{"compound": "MgPd3O6", "space_group": "Cmmm", "method": "r²SCAN", "unit cell dimension a [Å]": 7.090, "lattice parameter b [Å]": 9.878, "length of lattice vector c [Å]": 3.130}
{"compound": "CuWO3F2", "space_group": "P2_1/m", "system": "nickel dopant on a copper site (Ni_Cu), 1/4 substitution", "method": "r²SCAN", "unit cell dimension a [Å]": 3.661, "lattice parameter b [Å]": 9.619, "length of lattice vector c [Å]": 5.231, "⟨d⟩ from the doped site to its 4 NNs [Å]": 1.952, "relative change in volume per atom [%]": -1.071}
{"compound": "TaSn4S5Se5", "space_group": "Cm", "method": "r²SCAN+rVV10", "theoretical VBM–CBM gap [eV]": 0.00}
{"compound": "chromium selenide bromide (CrSeBr)", "space_group": "P3m1", "system": "ultrathin sheet, 2L", "method": "HSE06", "theoretical VBM–CBM gap [eV]": 1.90}
{"compound": "HfCu2Al", "space_group": "P6_3/mmc", "method": "GGA-PBEsol", "average DOS within approximately ±0.2 eV of the Fermi level [states/eV per atom]": 0.328, "arithmetic mean of the Voigt and Reuss shear moduli [GPa]": 80.41, "VRH-averaged elastic modulus E [GPa]": 203.9, "C11 [GPa]": 254.5, "C12 [GPa]": 100.3, "C13 [GPa]": 84.78}
{"compound": "NbNiAl2", "space_group": "P4/mmm", "system": "Si substituting for Al, 1 in 16", "method": "r²SCAN+rVV10", "substitution energy E_sub [eV]": 0.25}
{"compound": "Ca3PdAl3Ge2", "space_group": "P31m", "method": "r²SCAN", "unit cell dimension a [Å]": 6.948, "length of lattice vector c [Å]": 4.389}
{"compound": "NbReS4", "space_group": "P-1", "system": "ultrathin sheet, 1 layer thick", "method": "PET-OMAD-S (machine-learned potential)", "remark": "doubtful: it includes the strain energy of another functional's geometry", "formation energy per atom [eV per atom]": -0.83}
{"compound": "OsGa2", "space_group": "Fddd", "system": "(0 0 1)-oriented surface, 4.3 Å thick", "method": "PET-MAD-S 1.6 (machine-learned potential)", "γ_surf [J m-2]": 2.03}
{"compound": "InGaAlN3", "space_group": "P63mc", "system": "Ti substituting for In, 1 in 8", "method": "r²SCAN", "remark": "doubtful", "cell spin magnetic moment [Bohr magnetons]": 0.125, "largest single-site spin moment (m_max) [Bohr magnetons]": 0.080}
{"compound": "Mg3La2Pd2", "space_group": "C2/m", "system": "(1 0 0)-oriented surface, 9.6 Å thick", "method": "r²SCAN", "average DOS within approximately ±0.2 eV of the Fermi level [states/eV per atom]": 0.684}
{"compound": "Mn2CoAl", "space_group": "F-43m", "system": "cadmium dopant on a manganese site (Cd_Mn) (next to 4 Co and 4 Mn), 1/16 substitution", "method": "PET-OMat-S+D3(BJ) (machine-learned potential)", "substitution energy E_sub [eV]": 2.38}
{"compound": "Mg3Lu2ScN3O3", "space_group": "C2/m", "method": "HSE06", "formation energy per atom [eV per atom]": -2.26}
{"compound": "Ga4Al4N7As", "space_group": "Cm", "system": "B substituting for Al (site 1 of 4), 1 in 8", "method": "HSE06", "average DOS within approximately ±0.4 eV of the Fermi level [states/eV per atom]": 0.019}
{"compound": "Hf2Ta2Se7Te", "space_group": "Pm", "system": "Bi substituting for Se (site 5 of 7), 1 in 14", "method": "BEEF-vdW", "average DOS within approximately ±0.4 eV of the Fermi level [states/eV per atom]": 0.458}
{"compound": "chalcopyrite zinc germanium diarsenide", "space_group": "I-42d", "experimental value": "band gap = 1.15 eV", "method": "HISS", "theoretical width of the largest electronic gap close to EF [eV]": 1.507, "theoretical occupied-unoccupied gap [eV]": 1.507}
{"compound": "CsVSe2", "space_group": "C2/c", "system": "(0 0 1)-oriented surface, 8.0 Å thick", "method": "r²SCAN", "valence band maximum below the vacuum level [eV]": 4.19}
{"compound": "MoAl12", "space_group": "Im-3", "system": "tungsten dopant on a molybdenum site (W_Mo), 1/4 substitution", "method": "r²SCAN+SOC", "substitution energy E_sub [eV]": 0.60}
{"compound": "MgPb4Se5", "space_group": "C2/m", "method": "HSE06", "theoretical VBM–CBM gap [eV]": 1.04}
{"compound": "Cu2Ge3O8", "space_group": "C2/m", "system": "(1 0 0)-oriented surface, 9.6 Å thick", "method": "HSE06", "remark": "not the ground state", "largest single-site spin moment (m_max) [Bohr magnetons]": 0.782}
{"compound": "B4PAs2Sb", "space_group": "R3m", "system": "germanium dopant on a boron site (Ge_B) (next to 4 As), 1/16 substitution", "method": "GGA-PBEsol", "substitution energy E_sub [eV]": 1.96}
{"compound": "Pb4SnSe2Te3", "space_group": "Imm2", "system": "(010) surface, 9.5 Å film", "method": "HSE06", "theoretical VBM–CBM gap [eV]": 1.09}
{"compound": "PbAl2ZrO6", "space_group": "P-3m1", "system": "(11-20)-oriented surface, 3.4 Å thick", "method": "r²SCAN+rVV10", "γ_surf [J m-2]": 0.60}
{"compound": "Sr3MgIn", "space_group": "Cmcm", "method": "r²SCAN+SOC", "remark": "doubtful: it includes the strain energy of another functional's geometry", "formation energy per atom [eV per atom]": -0.27}
{"compound": "ScInGaAlN4", "space_group": "Pm", "method": "LDA", "theoretical VBM–CBM gap [eV]": 1.93}
{"compound": "Ru4Al7Sb", "space_group": "P-1", "system": "large pair separation", "method": "GGA-PBEsol", "remark": "doubtful: the cells may differ in a second way, such as a distortion that only some of them made, so their differences needn't come from the stated change", "energy of the pair relative to the two isolated defects [eV]": -0.693}
{"compound": "Ni2Se3", "space_group": "R-3c", "system": "neutral interstitial selenium (Se_i), periodic cell with 30 atoms", "method": "HSE12", "average DOS within approximately ±0.4 eV of the Fermi level [states/eV per atom]": 0.428}
{"compound": "Pt3Au2Cu4", "space_group": "C2/m", "method": "PET-OMat-S (machine-learned potential)", "formation energy per atom [eV per atom]": -0.09}
{"compound": "silicon(IV) oxide (SiO2)", "space_group": "C2/c", "system": "niobium dopant on a silicon site (Nb_Si) (site 1 of 2), 1/18 substitution", "method": "r²SCAN+rVV10", "cell spin magnetic moment [Bohr magnetons]": 1, "largest single-site spin moment (m_max) [Bohr magnetons]": 0.465}
{"compound": "CdZn4O5", "space_group": "I-4m2", "method": "GGA-PBEsol", "theoretical width of the largest electronic gap close to EF [eV]": 0.251, "theoretical occupied-unoccupied gap [eV]": 0.251}
{"compound": "CrRh5", "space_group": "Cmmm", "method": "GGA-PBEsol", "lowest optical phonon frequency at Γ (imaginary shown as negative) [cm^-1]": 148.8}
{"compound": "bismuth oxyselenide (Bi2O2Se)", "space_group": "C2/c", "system": "(0 0 1)-oriented surface, 5.7 Å thick", "method": "HSE06", "electron affinity [eV]": 3.72}